Simulation summary

According to PBEsol, intermetallic CoPdNi2 (#160) (+2.4% biaxial strain in the (0001) plane) has a volume of 12.0 Å³/atom. At the PBEsol level, ErOF (#129) shows a volume of 11.2 Å³/atom. At the optB86b-vdW level, intermetallic MgGa (#221) shows a volume of 19.0 Å³/atom. In experiments on MgGa (I41/a), the volume is 19.16 Å³/atom (diffraction). According to r2SCAN, CaGa2SiN4 (#121) has a volume of 11.7 Å³/atom.